First-principles data

hcp K (space group P63/mmc)
functional: PET-MAD-S 1.6 (machine-learned potential)
total energy with respect to the body-centered cubic phase: 0.49 meV/atom

TaTe2 (space group R-3m)
functional: LDA
N(E) within ~0.2 eV of EF: 0.652 states/eV per atom
average band velocity magnitude at EF: 4.931 10⁵ m/s
orientationally averaged unscreened plasma frequency: 4.149 eV
in-plane Drude plasma frequency: 4.762 eV
Drude plasma frequency for light polarized along c: 2.510 eV
ρ0λ averaged over transport directions: 14.84 10⁻¹⁶ Ω m²
experiment: TaTe2 (C2/m): plasma energy 2.83 eV (in the basal plane, 300 K, ab-plane reflectance)